Calculated properties

Hf3Se8V [C2/m] | PBE+D3(BJ) (remark: doubtful) | lattice constant a 12.05 Å | lattice constant b 7.226 Å | lattice constant c 8.682 Å | density 7.421 g/cm³ | mean distance to the nearest neighbour 2.587 Å | β of the conventional cell 133.9 °
molybdenum (Mo) [Im-3m] | DFT (LDA) | volume 15 Å³ per atom [observed: volume = 15.58 Å³/atom (diffraction)]
NbScSe4 [P2/m] | rVV10 | density of states within about 0.2 eV of the Fermi level 0.218 states/eV per atom
GePt2Si (100) surface [Pmn21], 7.3 Å film | PBEsol+SOC | work function 4.8 eV
scheelite zirconium germanate (001) surface, 10.5 Å film | MACE-MPA-0 (machine-learned potential) | surface energy 0.9 J/m²
B2Ga4PSb5 [P1] | PET-MAD-S 1.6 (machine-learned potential) | shear modulus (Hill average) 46.36 GPa | Young's modulus (Hill average) 112.9 GPa | highest zone-centre vibration of the computed cell 570.8 cm⁻¹ | energy of mixing from Ga2BP3 and Ga2BSb3 in the Cc structure 56.30 meV/atom | Poisson's ratio (Hill average) 0.218 | Vickers hardness (empirical estimate) 7.001 GPa
CuFe [P4/mmm] | DFT (PBEsol) | elastic constant C12 53.83 GPa | elastic constant C13 158.9 GPa | elastic constant C33 239.4 GPa | elastic constant C44 109.3 GPa | largest spin moment on one atom 2.438 μB | Poisson's ratio (Hill average) 0.338 [observed: Fe0.5Cu0.5 (alloy, Fm-3m): ordered moment = 2.35 μB (for Fe, low-temperature saturation magnetization)]
FeO6Pb2Ru [Fm-3m] | DFT (PBE) (remark: not the ground state; doubtful) | net moment 0.7 μB per atom
B2 CdSr, zirconium substitutional on strontium, 3.7% Zr | DFT (r2SCAN) | density of states within about 0.4 eV of the Fermi level 0.693 states/eV per atom
SiC3 [R3m], neutral C vacancy (next to 3 C and 1 Si), under -0.75% of biaxial strain in the (0001) plane ({111} on the underlying cubic axes), 28-atom cell | TPSS (remark: doubtful: the moment doesn't fit the electron count, so bands are partly filled on this k-mesh) | net spin moment of the cell 1.488 μB | largest spin moment on one atom 0.163 μB
MgZnF4 [I41md] | DFT (PBEsol) | transverse speed of sound in a polycrystal 3.226 km/s | elastic Debye temperature 479.8 K
Li2TaNbO6 [R-3] | DFT (PBE) | energy of formation -2.7 eV per atom